{"compound": "Si(CN2)2 (silicon dicarbodiimide)", "space_group": "Pn-3m", "method": "r2SCAN+D4", "density ρ [g/cc]": 1.23, "energy above the convex hull of competing phases [meV per atom]": 251}
{"compound": "InS2H", "space_group": "Pmn21", "method": "r2SCAN, of the electrons alone, at long wavelengths", "index of refraction": 2.345, "birefringence magnitude": 0.163}
{"compound": "LiClF2", "space_group": "I-42d", "method": "DD-r2SCANH", "lowest direct band-to-band transition energy minus band gap in DD-r2SCANH [eV]": 0.17}
{"compound": "SnS2 (stannic sulfide)", "space_group": "R-3m", "method": "r2SCAN+rVV10", "electron density-of-states effective mass [m₀]": 1.82, "minimum directional electron effective mass [m₀]": 0.40, "effective electron mass m_n* in the direction of largest mass [m₀]": 1.67, "energy separation to the next conduction band at the CBM [eV]": 0.05, "hole density-of-states effective mass [m₀]": 6.23, "effective hole mass m_h* along the direction of smallest mass [m₀]": 0.57}
{"compound": "Si2CN4", "space_group": "Aea2", "method": "r2SCAN+D4", "net magnetization [μB per atom]": 0.00}
{"compound": "corundum-type diindium trioxide", "space_group": "R-3c", "method": "r²SCAN", "formation energy [eV atom⁻¹]": -1.83, "expt.": "formation enthalpy -925.92 kJ/mol, or -1.9193 eV/atom (α, 298 K)"}
{"compound": "chalcopyrite copper thiogallate", "method": "the Wannier-Mott model (on r2SCAN's masses and permittivity)", "Wannier exciton Bohr radius a_X [Å]": 30.4, "exciton binding energy in the hydrogenic Wannier model [eV]": 0.032}
{"compound": "HIO3 (hydrogen iodate)", "space_group": "P212121", "method": "HSE06+D3", "net magnetization [μB per atom]": 0.00}
{"compound": "HgSbO3", "space_group": "P-31m", "method": "r2SCAN+rVV10", "average volume per atom [Å³ per atom]": 18.1}
{"compound": "Ca5Sn2As6", "space_group": "Pbam", "method": "HSE", "theoretical minimum direct energy gap [eV]": 0.60, "bandgap calculated with spin–orbit coupling (SOC) [eV]": 0.52}
{"compound": "ScTeCl", "space_group": "Cccm", "method": "r2SCAN+rVV10", "remark": "without LO-TO splitting", "highest phonon wavenumber at q = 0 (without LO–TO splitting) [cm⁻¹]": 310}
{"compound": "Y2Si2O22P6", "space_group": "R-3c", "method": "r²SCAN", "static dielectric constant": 5.3}
{"compound": "PbTe", "space_group": "P63/mmc", "method": "r2SCAN+rVV10", "theoretical energy band gap [eV]": 0.83, "expt.": "PbTe (Fm-3m): band gap 0.3 eV (approximate)"}
{"compound": "SnPb2GeTe4", "space_group": "Cmmm", "method": "r2SCAN+rVV10", "density ρ [g/cc]": 7.30, "energy above the convex hull of competing phases [meV per atom]": 46, "cohesive energy per atom [eV atom⁻¹]": 3.25}
{"compound": "ZrO2 (zirconium(IV) oxide)", "space_group": "P21/m", "method": "HSE", "theoretical minimum direct energy gap [eV]": 5.89, "expt.": "ZrO2 (monoclinic, P21/c): smallest direct gap 5.3 eV (electron energy loss spectroscopy)"}
{"compound": "half-Heusler RuVSb", "method": "r²SCAN", "density ρ [g/cc]": 8.39, "energy above the convex hull of competing phases [meV per atom]": 14, "cohesive energy per atom [eV atom⁻¹]": 4.82}
{"compound": "Y2MgRh", "space_group": "Fm-3m", "method": "a learned potential, quasi-harmonic to first order, on a structure that the potential relaxed and DFT didn't", "thermal expansion coefficient along the c axis at 300 K from a machine-learned potential [ppm/°C]": 13.2}
{"compound": "ThB6 (thorium hexaboride)", "space_group": "Pm-3m", "method": "r²SCAN", "density ρ [g/cc]": 7.11, "energy above the convex hull of competing phases [meV per atom]": -31, "cohesive energy per atom [eV atom⁻¹]": 6.68, "Fermi-level density of states [per eV per atom]": 0.20, "expt.": "density 7.1 g/cm³ (given as specific gravity), cohesive energy 6.26 eV per atom (cubic, atomization energy from thermochemical data at 298 K)"}
{"compound": "SbI2F", "space_group": "Imm2", "method": "r²SCAN", "theoretical Kane energy at the minimum direct band gap [eV]": 1.45}
{"compound": "strontium silver bismuth oxide (SrAgBi2O6)", "space_group": "Cmmm", "method": "r²SCAN", "formation energy [eV atom⁻¹]": -1.33}
{"compound": "Li2MgGeO4", "space_group": "C2/m", "method": "GGA-PBEsol", "density ρ [g/cc]": 4.16}
{"compound": "calcium niobium sulfide (CaNb2S4)", "space_group": "Pbcm", "system": "temperature: 300", "method": "r²SCAN", "phonon thermal conductivity κ_ph in the direction where it is highest, from the Boltzmann equation with r2SCAN at 300 K [W/(m K)]": 9.12, "directionally averaged lattice thermal conductivity κ_l at 300 K for a monoisotopic composition (Peierls–Boltzmann equation, r2SCAN) [W/(m K)]": 6.22, "r2SCAN BTE 4ph share of heat-carrying phonon scattering at T = 300 K [%]": 5, "phonon MFP at 50% of cumulative κ_L at 300 K from the Boltzmann transport equation with r2SCAN [nm]": 36.0}
{"compound": "KP8", "space_group": "P2/c", "method": "HSE06 with spin-orbit coupling", "offset of the lowest direct bandgap above the fundamental bandgap (HSE06 hybrid functional with spin–orbit interaction) [eV]": 0.08, "spin–orbit lowering of the HSE06 gap E_g [eV]": 0.00}
{"compound": "ThSbN", "space_group": "P4/nmm", "method": "PBEsol, harmonic", "lowest non-acoustic phonon frequency at Γ using the PBEsol functional (negative values denote imaginary modes) [cm⁻¹]": -19, "highest zone-centre vibrational frequency in PBEsol neglecting LO–TO splitting [cm⁻¹]": 508, "min ω_ph(q) over cell-doubling q (PBEsol, < 0 if imaginary) [cm⁻¹]": -29, "PBEsol minimum phonon frequency ω_min (negative if imaginary, otherwise set to 0) [cm⁻¹]": -29, "maximum phonon frequency (PBEsol) [cm⁻¹]": 622}
{"compound": "SmOBr (samarium oxide bromide)", "space_group": "R-3m", "method": "r2SCAN+rVV10", "remark": "4f moments left out", "net magnetization [μB per atom]": 0.00}
{"compound": "B2O3 (diboron trioxide)", "space_group": "P42/mnm", "method": "r²SCAN", "net magnetization [μB per atom]": 0.00}
{"compound": "potassium copper phosphide (K2CuP)", "space_group": "Cmcm", "method": "r²SCAN", "formation energy [eV atom⁻¹]": -0.44}
{"compound": "mariinskite (beryllium chromite)", "method": "r2SCAN+U", "lowest q = 0 optical vibrational frequency among the two magnetically ordered states [cm⁻¹]": 150, "Γ-point spin-phonon shift [cm⁻¹]": 38}
{"compound": "Rb3Au7 intermetallic", "space_group": "Cmmm", "method": "r²SCAN", "average volume per atom [Å³ per atom]": 27.6, "expt.": "volume 26.89 Å³/atom (diffraction)"}
{"compound": "BaPdCd intermetallic", "space_group": "P63/mmc", "method": "r²SCAN", "average volume per atom [Å³ per atom]": 29.3}
{"compound": "MgPd2Sn intermetallic", "space_group": "P63/mmc", "method": "r2SCAN, for the best-conducting or the mean polarisation", "remark": "above a zero of ε1 at 3.35 eV that is too damped to count", "energy of the lowest-lying plasmon mode for the most conducting or the mean polarization [eV]": 13.83}
{"compound": "CaC4O4 (calcium squarate)", "space_group": "C2/m", "method": "r²SCAN", "net magnetization [μB per atom]": 0.00}